Calculated properties

MgLi6Cl8 (space group No. 225) by rSCAN → calculated smallest direct gap 7.219 eV
SnTiBa2O6 (space group No. 123), under biaxial strain of -0.75% in the (001) plane by hybrid DFT (HSE06) → calculated smallest direct gap 4.100 eV
zincblende BSb by AM05 → calculated smallest direct gap 2.479 eV
Ti2ZrHfO8 (space group No. 21), under biaxial strain of +2% in the (100) plane by DFT (r2SCAN) → calculated smallest direct gap 2.671 eV
GeSiN2O (space group Cc) by PBE0@PBE → calculated smallest direct gap 5.951 eV
wurtzite BN, under biaxial strain of +2% in the (11-20) plane by GW (G0W0@LDA) → calculated smallest direct gap 9.982 eV [measured: BN (hexagonal layered, P63/mmc): smallest direct gap = 6.36 eV (film, 300 K, photocurrent excitation spectroscopy)]
Rb2S3 (space group Cmc21) by HSE06@PBE → calculated smallest direct gap 2.379 eV
AlGa3P3As (space group No. 8), +1.5% [010] uniaxial strain by GW (G0W0@PBE) → calculated smallest direct gap 2.259 eV